Hf(BH₄)₂F₂ (Fmm2, no. 42) by r²SCAN+rVV10 => average volume per atom 9 Å³ per atom
TaSiAs (Pnma, no. 62) by r2SCAN => average volume per atom 16 Å³ per atom [observed: TaSiAs (P4/nmm): volume = 16.03 Å³/atom (diffraction)]
Ba4Ta2Se9 (C2/c) by r2SCAN => average volume per atom 32 Å³ per atom
TaNbSi (Pnma, no. 62) by r2SCAN => average volume per atom 16 Å³ per atom